DFT results

compound  space group  case  method  remark  result  lab value
CdGeO3 ilmenite  R-3, rhombohedral  -  r2SCAN meta-GGA  -  high-frequency dielectric constant ε∞ (r2SCAN) 4.18  -
Sc2SnO  P63/mmc  -  HSE06 hybrid DFT  -  calculated VBM–CBM gap 0.0 eV  -
(011) orthorhombic Gd-Zn compound GdZn3 surface  Pnma, orthorhombic  -  r2SCAN meta-GGA  -  γ_surf 1.3 J m⁻²  -
trigonal La4Se2I3  P-3m1, trigonal  -  r2SCAN+rVV10  -  atomic volume 34 Å³ per atom  -
cubic V3Si  -  -  r2SCAN meta-GGA  -  atomic volume 13 Å³ per atom  volume 13.24 Å³/atom (diffraction)
BaCdSn3  I4mm  (100) surface  r2SCAN meta-GGA  on (100), O next to Ba and Cd, H to Sn  r2SCAN energy of H2O fragments coadsorbed on neighboring sites -0.15 eV  -
(10-1) triclinic V2P4S13 surface  P-1, triclinic  -  r2SCAN+rVV10  -  γ_surf 0.1 J m⁻²  -
monoclinic ScB3O6  C2, monoclinic  -  HSE06 hybrid DFT  -  atomic volume 12 Å³ per atom  -
beta-Mg3As2  P-3m1  -  the study of doping limits (r2SCAN, against HSE06's band edges)  -  n-type doping limit below the conduction band minimum 0.07 eV; VBM-referenced Fermi energy at the hole-doping limit -0.51 eV; max(n-type doping limit below CBM, p-type doping limit above VBM) 0.07 eV  -
orthorhombic La3Cu4Sb4 (lanthanum copper antimonide)  Immm, orthorhombic  (114) facet  r2SCAN meta-GGA  -  work function φ 3.6 eV  -
NiRuS4  P21/c  -  r2SCAN meta-GGA  -  calculated smallest valence-to-conduction band separation at the same k-point 0.59 eV  -
Sr8Sb5I  I-4  neutral Sr vacancy, Sr-rich  r2SCAN+rVV10  -  formation enthalpy 3.4 eV  -
tetragonal AgCuHgSnTe4  I-4, tetragonal  -  the study of doping limits (r2SCAN, against HSE06's band edges)  -  n-type doping limit below the conduction band minimum -0.20 eV; VBM-referenced Fermi energy at the hole-doping limit 0.02 eV; lower of the n-type and p-type doping limits -0.20 eV  -
Cs2AgNbSe4  Fddd  (011) surface  r2SCAN+rVV10  -  γ_surf 0.2 J m⁻²  -
CeFe9Si4  I4/mcm  -  r2SCAN meta-GGA  -  largest atomic magnetic moment 2.51 μB; magnetization 1.27 T; magnitude of the spin polarisation P at the Fermi energy 14 %  saturation moment per atom 0.4071 μB (tetragonal, ordered NaZn13-derived, 10 K, SQUID magnetometry at 7 T)
(001) orthorhombic Fe-Zn compound FeZn2 surface  Cmcm, orthorhombic  -  r2SCAN meta-GGA  -  γ_surf 1.4 J m⁻²  -